formula; symmetry; case; method; remark; WF [eV]; measured
(100)-oriented intermetallic InAl8 surface; I4/mmm, No. 139; t_film = 17.6 Å; hybrid DFT (HSE06); -; 4.11; -
zirconium platinum silicide (Zr2PtSi2); P4/mbm, No. 127; (100) face, t_film = 12.7 Å; DFT (r2SCAN); -; 3.55; -
(11-20)-oriented intermetallic Mg6Ir2Ag surface; P-3m1, No. 164; t_film = 9.1 Å; hybrid DFT (HSE06); -; 3.93; -
TaNbW2; P4/mmm; (110) surface, 6.8 Å film; hybrid DFT (HSE06); -; 4.88; -
intermetallic VFe2Pt2; -; thin (001)-oriented layer, ~8 Å thick ({110} of the parent tetragonal lattice), outermost Pt replaced by Ir; DFT (r2SCAN); doubtful; 4.58; -
hafnium molybdenum silicide (HfMoSi); P-62m, No. 189; (10-10) face, t_film = 12.1 Å; DFT (r2SCAN); -; 4.10; -
(101)-oriented intermetallic InGa2Sn surface; P4/nmm, No. 129; t_film = 4.1 Å; DFT (r2SCAN); -; 4.37; -
(10-10)-oriented intermetallic Ta2PtAl3 surface; P6_3/mmc, No. 194; t_film = 8.9 Å; SOGGA; -; 4.03; -
(100)-oriented intermetallic Zn2Ga2Al3 surface; C2/m, No. 12; t_film = 17.1 Å; HSE03; -; 4.25; -
CsKNaP; P-3m1; (10-10) surface, 4.5 Å film; DFT (PBEsol); -; 1.75; -
intermetallic LaHg2; -; thin (11-20)-oriented layer, ~8 Å thick, outermost Hg replaced by Cd; DFT (PBEsol); -; 3.75; -
(100)-oriented intermetallic Mg7Zn2Al2 surface; C2/m, No. 12; t_film = 10.6 Å; r2SCAN-L; -; 3.73; -
(100)-oriented intermetallic Zr4CoPt surface; I422, No. 97; t_film = 13.0 Å; hybrid DFT (HSE06); -; 2.83; -
tantalum molybdenum oxide (TaMoO4); Cmmm, No. 65; (100) face, t_film = 13.9 Å; BEEF-vdW; -; 4.64; -
(11-20)-oriented intermetallic RhCoPt2 surface; R-3m, No. 166; t_film = 4.0 Å; DFT (PBEsol); -; 5.02; -
(001)-oriented Te surface; Pm-3m, No. 221; t_film = 9.7 Å; DFT (PBEsol); doubtful; 4.43; Te (P3121): work function = 4.95 eV